Simulation summary

formula	space group	case	functional	remark	result	experiment
Mg2GeO4 (magnesium orthogermanate)	Pbam, no. 55	-	DFT-HSE06	-	atomic volume 9.7 Å3/atom	Mg2GeO4 (Fd-3m): volume 10.01 Å³/atom (diffraction)
Ti5Au2Al	I4/mmm	(100) surface, 6.0 Å film	DFT-HSE06	-	calculated bandgap 0.00 eV	-
SrRuSi3	I4mm	neutral Si-on-Ru antisite, 25-atom cell, from the pure elements	DFT-PBEsol	-	formation energy 0.88 eV	-
Co3NiSiGe	Pmn21	(100) surface, 5.5 Å film	SOGGA	doubtful: it includes the strain energy of another functional's geometry	γ_surf 2.57 J m-2	-
MnCoGa	I4mm, no. 107	(110) surface plane, 4.2 Å thick film	DFT-HSE06	-	calculated bandgap 0.00 eV	-
Y6PtZn5	Cmmm, no. 65	-	r2SCAN+SOC	-	mean density of states in a window of roughly ±0.4 eV centred on E_F 0.624 states/eV per atom	-
Mn2Zn5	-	(001) surface slab, ~10 Å slab cut parallel to the {11-23} planes of the hexagonal parent structure	DFT-r2SCAN	not the ground state	mean density of states in a window of roughly ±0.2 eV centred on E_F 0.453 states/eV per atom; DOS spin polarization near E_F -35.45 %; maximum spin magnetic moment on a single atom 4.287 Bohr magnetons	-
rock-salt lead(II) selenide	-	N-on-Se substitution, 1 in every 16 substituted	r2SCAN+rVV10+SOC	doubtful: it includes the strain energy of another functional's geometry	substitutional energy 3.73 eV	-
TiGeTe4	Cmc2_1, no. 36	2D sheet, thickness of 2 layers	HSE06+D3(BJ)	-	m_e* 0.46 m_e	-
Ca5Pd4Ag	P4/mmm, no. 123	(110) surface plane, 7.4 Å thick film	DFT (LDA)	-	mean density of states in a window of roughly ±0.2 eV centred on E_F 0.382 states/eV per atom	-
KLiMnCl6	P312, no. 149	-	DFT-HSE06	-	maximum spin magnetic moment on a single atom 3.235 Bohr magnetons	-
Sn3Si4Ge7	R3, no. 146	neutral Si-site vacancy (site 1 of 2), 28-atom cell, chemical potentials of the pure elements	DFT-r2SCAN	-	formation energy 2.88 eV	-